Cs3Na3H4F2 [Amm2]; PBEsol; volume: 22.3 A^3/atom
orthorhombic ordered Cd0.5Mg0.5S0.5Te0.5 [Pmm2], -0.75% biaxial strain in the (100) plane; PBEsol; volume: 28.0 A^3/atom
Ti3Ge [Pm-3m]; optPBE-vdW; volume: 16.2 A^3/atom
tetragonal CaSiAs2 [I-42d]; PBEsol; volume: 23.4 A^3/atom
Ga3AlN4 [P3m1], -1.2% biaxial strain in the (0001) plane; vdW-DF3-opt2; volume: 11.1 A^3/atom
Zn5S2Te3 [Imm2]; Stillinger-Weber (force field); volume: 24.9 A^3/atom
tetragonal MoTiZr [I4mm]; PBEsol; volume: 17.7 A^3/atom
V [Im-3m], +1.5% uniaxial strain along [111]; r2SCAN+rVV10; volume: 13.2 A^3/atom; vs expt.: unstrained V (Im-3m): volume 13.86 Å³/atom (diffraction)
Na3AgCl3Br [Pm-3m]; vdW-DF-cx; volume: 23.1 A^3/atom
orthorhombic SbNbO4 [Cmc21], -1.6% biaxial strain in the (001) plane; SG4; volume: 13.5 A^3/atom; vs expt.: unstrained SbNbO4 (Pna21): volume 13.47 Å³/atom (diffraction)
orthorhombic stannous selenide [Fmm2], at 4 GPa; vdW-DF3-opt2; volume: 25.9 A^3/atom; vs expt.: SnSe (Fm-3m) at ambient pressure: volume 27.27 Å³/atom (diffraction)
KAuBr2 [R-3m]; PBEsol; volume: 44.2 A^3/atom
monoclinic ordered CaZn1.5Cd0.5GaAl [C2]; PET-OMat-S (machine-learned potential); volume: 20.4 A^3/atom
Cs2Rb2MgCd3P4 [Fmm2]; r2SCAN; volume: 28.8 A^3/atom
monoclinic Bi2ZnF8 [C2/m]; PBEsol; volume: 14.4 A^3/atom
Mg3SnS2Te2 [P3m1], at 6 GPa; PET-OMat-S (machine-learned potential); volume: 26.7 A^3/atom
rhombohedral HfSnO3 [R3m]; BLYP; volume: 15.2 A^3/atom
Ag [Fm-3m], -1% uniaxial strain along [110]; WC; volume: 16.8 A^3/atom; vs expt.: unstrained Ag (Fm-3m): volume 17.06 Å³/atom (diffraction)
tetragonal CuSbSn [P4/nmm]; BEEF-vdW; volume: 24.2 A^3/atom
hexagonal magnesium boronitride [P63/mmc], -0.5% biaxial strain in the (11-20) plane; vdW-DF2; volume: 12.8 A^3/atom; vs expt.: unstrained Mg3BN3 (P63/mmc): volume 12.46 Å³/atom (diffraction)
chalcopyrite silver indium disulfide, +2% uniaxial strain along [100]; HSE06; volume: 24.9 A^3/atom; vs expt.: unstrained AgInS2 (I-42d): volume 24.16 Å³/atom (diffraction)
orthorhombic AlBNP [Pmc21], +1.5% biaxial strain in the (100) plane; SCAN+rVV10; volume: 11.7 A^3/atom
tetragonal ZnLi3 [P4/mmm]; PBEsol; volume: 16.8 A^3/atom
tetragonal tungstia [P4/ncc]; r2SCAN+rVV10; volume: 13.3 A^3/atom; vs expt.: volume 13.74 Å³/atom (diffraction)